Calculations on zinc blende cadmium selenide (uniaxial strain ∥ [001]: +3%, transverse dimensions constant) with B3LYP yield a computed smallest direct gap of 1.437 eV. In the lab, unstrained CdSe (zincblende, F-43m) shows a band gap of 1.7 eV (300 K).
With PBEsol+U, we obtain for sulvanite-type copper vanadium telluride (space group #215) (remark: without LO-TO splitting) a highest zone-center phonon of 295 cm-1.
With PBE, we obtain for NbO8TaY2 (space group #21) (P = 3 GPa) a computed band gap of 2.2 eV.
With r2SCAN+rVV10, we obtain for GePt4Si3 (space group #6) a density of states within about 0.2 eV of the Fermi level of 0.215 states/eV per atom.
Calculations on Co3IrRu2Ta2 (space group #12) (biaxially strained by +0.75% in the (001) plane) with PBEsol yield a density of states within about 0.2 eV of the Fermi level of 0.997 states/eV per atom, an energy relative to the unstrained cell of 2.770 meV/atom and a mean in-plane stress, positive in tension of 4.527 GPa.
Calculations on ScBi2GaO6 (space group R-3) (-2% biaxial strain in the (0001) plane) with PBEsol (remark: doubtful) yield a hole mass (harmonic mean over directions) of 1.608 m_e.
With PET-OMAD-S+D3(BJ) (machine-learned potential), we obtain for Al2AsSb (space group #115) an elastic constant C44 of 43.15 GPa, a Poisson's ratio (Hill average) of 0.278, a Vickers hardness (empirical estimate) of 4.915 GPa, a longitudinal speed of sound in a polycrystal of 5.052 km/s, a transverse speed of sound in a polycrystal of 2.802 km/s and an elastic Debye temperature of 317.4 K.
With Stillinger-Weber (force field), we obtain for Cd4SSeTe2 (space group #6) a volume of 30 Å³/atom.
With PBEsol, we obtain for MoN4W2Zr (space group #156) (+2% strain applied along the [11-20] axis) a volume of 10 Å³/atom.
With PBEsol, we obtain for N2NbTa (space group #44) (biaxially strained by +3% in the (001) plane) a volume of 11 Å³/atom.
Calculations on NbN (space group I41md) with PBEsol yield a bulk modulus of 339 GPa. As measured, NbN (hexagonal epsilon-NbN, P63/mmc) has a bulk modulus of 360 GPa (powder, synchrotron XRD in diamond-anvil cell).
With WC, we obtain for AlGaN2 (space group #123) (biaxially strained by +0.8% in the (001) plane) a volume of 9 Å³/atom.
Calculations on Ge5Si3 (space group #156) (-1.6% strain applied along the [11-20] axis) with CHGNet 0.3.0 (machine-learned potential) yield a volume of 22 Å³/atom.
Calculations on As5Ga4In4N3 (space group #156) with PBE yield a formation energy of 0.0 eV/atom.
Calculations on O9Pb3SnTi2 (space group #6) (biaxially strained by +1% in the (001) plane) with PBEsol (remark: doubtful) yield an electron effective mass of 3.02 m_e.
Calculations on Ni4AuCuSn2 (space group R-3m) with PBE yield a lowest optical phonon at the zone centre (negative if imaginary) of 70.52 cm⁻¹.
Calculations on SiV (space group #65) with PBEsol yield a density of 5.200 g/cm³, a mean distance to the nearest neighbour of 2.462 Å, a lattice constant a of 3.237 Å, a lattice constant b of 4.201 Å, a lattice constant c of 3.711 Å and a mean distance from the V site to its 12 nearest neighbours of 2.639 Å.
Calculations on HfNb3O8 (space group #44) with PBEsol (remark: doubtful: the cell isn't fully relaxed) yield a formation energy of -2.8 eV/atom.
With PET-MAD-S 1.6 (machine-learned potential), we obtain for ZrSiC2 (space group P3m1) (+3% uniaxial strain along [1-100]) an energy relative to the unstrained cell of 9.438 meV/atom and a uniaxial stress, positive in tension of 7.379 GPa.
Calculations on an atomically thin sheet of SSeW (under an in-plane biaxial strain of +0.8%) with r²SCAN yield a lowest optical phonon at the zone centre (negative if imaginary) of 201.8 cm⁻¹.
With PBEsol, we obtain for MgSiAs2 (space group R-3m) (+2% biaxial strain in the (0001) plane) (remark: without LO-TO splitting) a highest zone-center phonon of 272 cm-1.
With SevenNet-0 (machine-learned potential), we obtain for HfO6SnSr2 (space group #87) (biaxially strained by -0.5% in the (001) plane) a volume of 14 Å³/atom.
With PBE, we obtain for LaMn9P4 (space group I4/mcm) a volume of 12 Å³/atom.
Calculations on Al4Mg3N8Zn3 (space group #5) (+1.5% strain applied along the [010] axis) with r²SCAN yield a volume of 11 Å³/atom.